According to r2SCAN, trigonal RhCu2 (space group #164) has a magnetization M of 0.00 μB/atom.

According to r2SCAN, orthorhombic Tb6OsPt (space group #23) (remark: 4f moments left out) has a magnetization M of 0.00 μB/atom.

According to r2SCAN, yavapaiite (ferric potassium sulfate) has a magnetization M of 0.00 μB/atom.

At the PBE level, LiLaSiS4 (space group Ama2) shows a magnetization M of 0.00 μB/atom.

According to r2SCAN, orthorhombic SrEuCo4As4 (space group #65) has a magnetization M of 1.01 μB/atom.

According to r2SCAN, cubic LuNi4PbB (space group #216) has a magnetization M of 0.00 μB/atom.

At the PBE level, monoclinic PbCl4 (plumbic chloride) (space group #11) shows a magnetization M of 0.00 μB/atom.

At the r²SCAN+U level, orthorhombic LiMnPO4 (lithium manganese(II) phosphate) (space group #33) shows a magnetization M of 0.00 μB/atom.

At the r2SCAN level, monoclinic Fe3Se4 (triiron tetraselenide) (space group #12) shows a magnetization M of 0.00 μB/atom. As measured, it has a saturation moment per atom of 0.09857 μB (experimental value quoted from Adachi 1961).

At the r²SCAN+U level, tetragonal LuPaF8 (space group #111) shows a magnetization M of 0.00 μB/atom.

According to r2SCAN, tetragonal NaLa2Ni2N3 (space group #139) has a magnetization M of 0.00 μB/atom.

At the r2SCAN level, orthorhombic Cr2NbSbO8 (space group #44) shows a magnetization M of 0.00 μB/atom.

According to vdW-DF-cx, monoclinic NbSe2Br2 (space group #12) has a magnetization M of 0.00 μB/atom.

At the r²SCAN+U level, CoMn4Cr3F20 (space group P-1) shows a magnetization M of 0.89 μB/atom.

At the PBE level, monoclinic Tl3BiBr6 (space group #14) shows a magnetization M of 0.00 μB/atom.

According to r²SCAN+rVV10, cubic UPtSn (space group #216) has a magnetization M of 0.00 μB/atom.

At the r²SCAN+rVV10 level, orthorhombic FeS (iron monosulfide) (space group #44) shows a magnetization M of 0.00 μB/atom.

At the r²SCAN+U+rVV10 level, K2NiF4-type La2NiO4 shows a magnetization M of 0.00 μB/atom.

According to r²SCAN+rVV10, ThMn2Si2 (space group I4/mmm) has a magnetization M of 0.00 μB/atom.

According to r2SCAN, RbCuSe2 (space group Cmcm) has a magnetization M of 0.00 μB/atom.

According to r2SCAN, orthorhombic TaIrSi (space group #62) has a magnetization M of 0.00 μB/atom.

At the r2SCAN level, rhombohedral Ba3Tm2O6 (space group #166) (remark: 4f moments left out) shows a magnetization M of 0.00 μB/atom.

According to PBE, triclinic AgHgF8 (space group #2) has a magnetization M of 0.10 μB/atom.

At the r²SCAN+rVV10 level, rhombohedral NaBiSe2 (space group #166) shows a magnetization M of 0.00 μB/atom.